Calculated properties

cubic CsHgBr3 (space group Pm-3m, #221); PET-OMat-S+D3(BJ) (machine-learned potential); volume: 35.2 Å³ per atom [experimental value: volume 38.42 Å³/atom (diffraction)]
Cd3SnTe4 (space group P4/mmm); DFT-r2SCAN; volume: 29.1 Å³ per atom
CuCd2GaTe4 (space group Cm); MACE-MPA-0 (machine-learned potential); volume: 32.6 Å³ per atom
hexagonal Zr2TaNbN4 (space group P-6m2, #187), (11-20) biaxial strain, ε = -0.75%; DFT-PBEsol; volume: 10.9 Å³ per atom
orthorhombic In2O3 (indium oxide) (space group Pnma, #62); DFT-r2SCAN; volume: 11.9 Å³ per atom [experimental value: In2O3 (R-3c): volume 12.61 Å³/atom (diffraction)]
cubic SnO2 (tin dioxide) (space group Fd-3m, #227); DFT-PBE; volume: 29.7 Å³ per atom [experimental value: SnO2 (P42/mnm): volume 11.92 Å³/atom (diffraction)]
rhombohedral Zn3InGaO6 (space group R3m, #160), (0001) biaxial strain, ε = +3.6%; MACE-MPA-0+D3(BJ) (machine-learned potential); volume: 12.6 Å³ per atom
orthorhombic Cs3Ti2CrF12 (space group Amm2, #38); DFT-PBEsol; volume: 17.7 Å³ per atom
orthorhombic MnCoPtNi (space group Pmmm, #47); DFT (LDA); volume: 11.5 Å³ per atom
hexagonal SiPd (space group P6_3/mmc, #194); SevenNet-l3i5 (machine-learned potential); volume: 16.0 Å³ per atom [experimental value: SiPd (Pnma): volume 14.51 Å³/atom (diffraction)]
Co2NiSn6 (space group P-3m1); DFT (LDA); volume: 18.7 Å³ per atom
cubic LaLuAl2O6 (space group Fm-3m, #225); RPBE; volume: 10.9 Å³ per atom
monoclinic In2GaAl2P5 (space group Cm, #8), (100) biaxial strain, ε = +2.25%; MACE-MPA-0 (machine-learned potential); volume: 23.6 Å³ per atom
Hf2TiN3 (space group Immm), +1.5% biaxial strain in the (010) plane; DFT-PBEsol; volume: 11.0 Å³ per atom
trigonal HfZrSnO6 (space group P3m1, #156), at 5 gigapascals; DFT-PBE; volume: 10.9 Å³ per atom
hexagonal WSSe (space group P-6m2, #187); optB88-vdW; volume: 19.8 Å³ per atom
GeSiO4 (space group Cmmm), +1% uniaxial strain along [010]; DFT-PBE; volume: 8.9 Å³ per atom
hexagonal Ag2AuNbO4 (space group P-6m2, #187); MACE-MPA-0 (machine-learned potential); volume: 14.8 Å³ per atom
rhombohedral HgZnSn2O6 (space group R3, #146), (0001) biaxial strain, ε = -1.2%; PET-OMAD-S (machine-learned potential); volume: 12.2 Å³ per atom
trigonal Cu2InScO4 (space group P-3m1, #164); DFT-PBEsol; volume: 13.1 Å³ per atom
monoclinic CoCu3Al5 (space group P2/m, #10), at 2 gigapascals; EAM (force field); volume: 16.4 Å³ per atom
SrPbSn2O6 (space group P4/mmm); DFT-r2SCAN; volume: 13.5 Å³ per atom
InSb (space group P63/mmc); DFT-PBE; volume: 29.3 Å³ per atom [experimental value: InSb (F-43m): volume 33.98 Å³/atom (diffraction)]
trigonal Mg2AsCl (space group P3m1, #156), (0001) biaxial strain, ε = +2.4%; PBE+D3(BJ); volume: 23.6 Å³ per atom
tetragonal Ba3HfSn2O9 (space group P4/mmm, #123), (001) biaxial strain, ε = -1%; PET-OMat-S (machine-learned potential); volume: 14.5 Å³ per atom
GdMnGe2O7 (space group Cmme); PBE+U; volume: 11.9 Å³ per atom
zinc-blende SiGe (space group F-43m); DFT-PBE; volume: 21.9 Å³ per atom
tetragonal TlInSSe (space group P4/mmm, #123), at 1 gigapascals; PET-OMAD-S (machine-learned potential); volume: 23.6 Å³ per atom
YSc2In2N5 (space group I4mm); PET-OMAD-S (machine-learned potential); volume: 12.4 Å³ per atom
rhombohedral SnCdSeTe (space group R3m, #160); DFT (LDA); volume: 30.3 Å³ per atom
cubic La2Zr2O7 (lanthanum zirconate) (space group Fd-3m, #227), uniaxial strain ∥ [001]: +1.5%; PET-MAD-S 1.6 (machine-learned potential); volume: 14.4 Å³ per atom [experimental value: unstrained La2Zr2O7 (Fd-3m): volume 14.35 Å³/atom (diffraction)]
tetragonal Cs2AuO4 (space group I4/mmm, #139); DFT-PBE; volume: 19.8 Å³ per atom